DFT results

| Crystal | lab value | Method | Result |
|---|---|---|---|
| fcc cobalt | C12 160 GPa (298 K), C44 92 GPa (298 K); Co (cubic close-packed (fcc), nanocrystalline, Fm-3m): ordered moment 1.8 μB (film, 21.6 nm, for Co, 300 K, SQUID magnetometry) | DFT (LDA) | elastic stiffness c12 232.2 GPa; elastic stiffness c44 188.8 GPa; largest atomic spin magnetic moment 1.488 Bohr magnetons |
| α-iron | C12 146 GPa (single crystal, derived from measured Young's and shear moduli), C44 117 GPa (bcc), ordered moment 2.18 μB (for Fe, spin moment, 3d plus 4s, neutron diffraction), Poisson's ratio 0.288 (polycrystal, 300 K, Voigt-Reuss-Hill average of single-crystal data), longitudinal speed of sound 5920 m/s (acoustic wave velocities), transverse speed of sound 3240 m/s (293 K) | DFT-r2SCAN | elastic stiffness c12 157.6 GPa; elastic stiffness c44 99.46 GPa; largest atomic spin magnetic moment 2.715 Bohr magnetons; Poisson's ratio (Hill) 0.337; longitudinal sound velocity vl (polycrystalline) 5.849 km s⁻¹; transverse elastic wave velocity in the polycrystal 2.898 km s⁻¹ |